Calculated properties

[DD-RSH-CAM] BiClS (P2₁/m): calculated smallest direct gap = 3.099 eV; vs experiment: BiClS (SbSI type, Pnma): band gap = 1.89 eV
[hybrid DFT (HSE06)] BiBr₆KSr (P312): calculated smallest direct gap = 4.517 eV, shear modulus (Hill average) = 4.19 GPa, Young's modulus (Hill average) = 11.09 GPa, elastic constant C11 = 21.78 GPa, elastic constant C12 = 12.40 GPa, elastic constant C13 = 6.85 GPa
[hybrid DFT (HSE06)] CsNaO (P4/nmm): calculated smallest direct gap = 2.607 eV
[rVV10] MoS₄Se₂W₂ (P6̄m2): calculated smallest direct gap = 1.077 eV
[DFT (r2SCAN)] C54 Al₂Ru: calculated smallest direct gap = 1.362 eV
[hybrid DFT (HSE06)] Ba₂BiO₆Ta (R3̄): calculated smallest direct gap = 3.643 eV; vs experiment: Ba2BiO6Ta (R-3): band gap = 3.2 eV (film, 40 nm, optical absorption)
[vdW-DF3-opt1] Se₂Zr (R3̄m): calculated smallest direct gap = 1.044 eV; vs experiment: Se2Zr (P-3m1): smallest direct gap = 1.61 eV
[hybrid DFT (HSE06)] Al₂Se₂Te (I4₁md), -1.5% uniaxial strain along [100]: calculated smallest direct gap = 3.409 eV
[evGW@r²SCAN] Au₂Br₄CsRb₅ (C2/m), -0.5% biaxial strain in the (001) plane: calculated smallest direct gap = 6.014 eV
[HSE06+D3(BJ)] AlAsSe₃ (C2/m): calculated smallest direct gap = 1.646 eV, hole mass (harmonic mean over directions) = 0.745 m_e
[vdW-DF3-opt2] CdCu₂O₈V₂Zn (C2/m), +4.5% biaxial strain in the (001) plane: calculated smallest direct gap = 1.386 eV
[DFT (LDA)] Cl₆HfHg (R3̄), +3% uniaxial strain along [0001]: calculated smallest direct gap = 1.969 eV
[hybrid DFT (HSE06)] wurtzite CdTe (P6₃mc), +3% biaxial strain in the (11-20) plane: calculated smallest direct gap = 1.222 eV, energy relative to the unstrained cell = 12.52 meV/atom, mean in-plane stress, positive in tension = 1.886 GPa; vs experiment: CdTe (P63mc): band gap = 1.47 eV (film, UV-Vis absorption)
[DFT (LDA)] IPTe (P3m1), on the lattice of TeAsI: calculated smallest direct gap = 0.952 eV
[PBEsol+D3] BaHgNaSb (F4̄3m): calculated smallest direct gap = 0.924 eV
[DFT (r2SCAN)] BNaO₂ (I4̄2d): calculated smallest direct gap = 7.276 eV
[rVV10] AlIrMgTi (F4̄3m): calculated smallest direct gap = 1.161 eV
[r²SCAN+SOC] YInGa2N4 (P3m1): calculated smallest direct gap = 1.156 eV
[HISS] Ag₂SSe₃Y₂ (Cm): calculated smallest direct gap = 3.151 eV
[hybrid DFT (HSE06)] AgAlSe2 (P-4m2), +0.75% biaxial strain in the (001) plane: calculated smallest direct gap = 1.803 eV; vs experiment: unstrained AgAlSe2 (chalcopyrite, I-42d): band gap = 2.55 eV
[HISS] Ge₂Si₃Sn₅ (Imm2) (remark: doubtful): calculated smallest direct gap = 0.231 eV
[hybrid DFT (HSE06)] Ba₃NiO₄ (I4/mmm), on the lattice of Ba3PtO4: calculated smallest direct gap = 3.690 eV
[hybrid DFT (HSE06)] Hg4Cd3Se2Te5 (R3m), on the lattice of Hg4Zn3Se2Te5: calculated smallest direct gap = 0.211 eV
[revM06] GeLa₂MoO₈ (I4̄), +2.4% biaxial strain in the (001) plane, other dimensions held: calculated smallest direct gap = 6.059 eV
[HISS] AsIn₅N₂P₂ (Imm2): calculated smallest direct gap = 0.666 eV
[r²SCAN+rVV10] Hf₂N₂Se (P6₃/mmc): calculated smallest direct gap = 2.180 eV
[HSE12s] Bi₂Ca₂Cd (Cmc2₁): calculated smallest direct gap = 0.457 eV, hole mass (harmonic mean over directions) = 0.087 m_e
[hybrid DFT (HSE06)] AlAs₅Ga₄ (I4̄): calculated smallest direct gap = 1.600 eV; vs experiment: Al0.2Ga0.8As (alloy, F-43m): band gap = 1.76 eV (film, low temperature, -400 mV bias, photocurrent onset)
[mBEEF] F₆PdSr (Fm3̄m), +3% biaxial strain in the (001) plane: calculated smallest direct gap = 2.840 eV
[evGW0@r²SCAN] O₆SeTe (R3̄), +2.4% uniaxial strain along [0001], other dimensions held: calculated smallest direct gap = 2.683 eV
[r²SCAN+D3(BJ)] Cl₄Hf (I4̄2m), on the lattice of TiCl4: calculated smallest direct gap = 5.305 eV
[SCAN0] AlBP₂ (P3m1), -1% uniaxial strain along [11-20]: calculated smallest direct gap = 3.011 eV